DFT results

Task: estimate the r2SCAN+U result for lithium nickel dioxide in I4_1/a.
Answer: average volume per atom 8.4 Å3/atom

Task: estimate the r2SCANh result for chalcopyrite magnesium silicon nitride in I-42d.
Answer: magnetic moment 0.00 μ_B/atom

Q: What does r2SCAN+U give for potassium monoferrite in I-4?
A: The average volume per atom is 15.2 Å3/atom.
Measurements on KFeO2 (Pbca) find a volume of 15.55 Å³/atom (diffraction).

Q: What does rev-vdW-DF2 give for LiY2TeBr5 in Pm?
A: The density is 4.66 g cm⁻³.

Q: What does r2SCAN give for LiNiF3 (lithium nickel fluoride) in Pnma?
A: The maximum magnetic moment on an individual atom is 1.70 μB, the magnetisation μ0M is 0.00 T and the ferromagnetic stabilization energy relative to the lowest competing magnetic order is -32.4 meV per magnetic atom.

Q: What does r2SCAN give for Na3Cr4O8 (sodium chromium oxide) in R3m?
A: The calculated band gap Eg is 0.12 eV.

Task: estimate the r2SCAN result for SrCaTiO4 in P4/nmm.
Answer: average volume per atom 13.0 Å3/atom

Task: estimate the an optimally tuned hybrid (PBE-based) result for Be2H(NH2)Br2 in C2.
Answer: tuned fraction of short-range exact exchange 47.9 % and Wannier function spread (tuning orbital) 1.66 Å²

Q: What does HSE06 give for LuAcO3 (lutetium actinium oxide) in R-3c?
A: The calculated minimum direct band gap is 5.26 eV and the density is 9.73 g cm⁻³.

Task: estimate the r2SCAN result for (CH4O)(Cl2) in P2_1.
Answer: density 1.36 g cm⁻³, E_compound − E_competing phases 333 meV atom⁻¹ and cohesive energy Ec 3.19 eV/atom

Task: estimate the r2SCAN result for rubidium hexafluororuthenate(V) in R-3.
Answer: average volume per atom 15.7 Å3/atom

Task: estimate the r2SCAN+rVV10 result for Sc2Sn3I8Br4 in P-1.
Answer: ΔHf -1.08 eV/atom

Q: What does a learned potential, which relaxed it where DFT didn't give for strontium cyanate in P1?
A: The MLIP-optimized volume is 12.40 Å3/atom, the formation energy E_f from a purely MLIP-based relaxation is -1.220 eV/atom and the energy relative to competing phases after MLIP-only relaxation is 182 meV atom⁻¹.

Q: What does r2SCAN+rVV10 give for CaSiO(OH)3Cl in P1?
A: The calculated minimum direct band gap is 5.81 eV.

Q: What does r2SCAN give for TaFeB3 (tantalum iron boride) in Cmcm?
A: The ΔHf is -0.53 eV/atom.

Q: What does PBE give for ScTiC2 (scandium titanium carbide) in R-3m?
A: The incompressibility is 197 GPa.